DFT results

compound & space group & theory & remark & calculated band gap [eV] & experiment \\
\hline
Sr4SiAs4 & P-43n & HSE06 & - & 1.73 & - \\
MoHS & P21/m & HSE06 & - & 0.00 & - \\
C4H8GeO8 & P21/c & HSE06 & - & 6.87 & - \\
wurtzite MnSe & - & HSE06 & - & 3.28 & MnSe (P63mc): band gap 3.5 eV (nanostructure, optical gap) \\
Ca8CuAu2 & Cm & r²SCAN & - & 0.00 & - \\
K3HF2 & Immm & HSE06 & - & 5.37 & - \\
K2Sm2IrO7 & R-3c & HSE06 & 4f levels left out & 1.95 & - \\
C12H10N2O7S2Zn2 & P-1 & HSE06 & - & 3.33 & - \\
BaCa2O3 & P-3m1 & GW (G0W0 from r²SCAN) & - & 4.57 & - \\
K4Al2Nb11O20F & I4/mmm & HSE06 & - & 1.13 & - \\
C10H18P2Sn & C2/c & HSE06 & - & 3.09 & - \\
BaSr2Y2Cu2PtO10 & Cm & HSE06 & - & 3.51 & - \\
Cu6MnTaSe8 & F-43m & HSE06 & - & 0.57 & - \\
La4MgMn3O12 & P-1 & r²SCAN+U & - & 0.00 & - \\
Li2PbCuF8 & Cmmm & HSE06 & - & 3.54 & - \\
Ba2CeTaO6 & C2/m & HSE06 & - & 2.53 & - \\
Ra4RhCl4 & C2/m & r²SCAN+rVV10 & - & 0.00 & - \\
Sr3Mn2O6 & R-3c & HSE06 & - & 2.97 & - \\
Hf3NiGe3 & C2/m & HSE06 & - & 0.00 & - \\
MoSi2-type FeAl2 & - & r²SCAN & - & 0.00 & - \\
HfSiTe4 & Cmc21 & HSE06 & - & 0.85 & - \\
SrFeZnP & P4/nmm & r²SCAN+rVV10 & - & 0.00 & - \\
YAu3Ga & Pnma & r²SCAN & - & 0.00 & - \\
Na3ErV2O8 & P21/c & HSE06 & 4f levels left out & 5.27 & - \\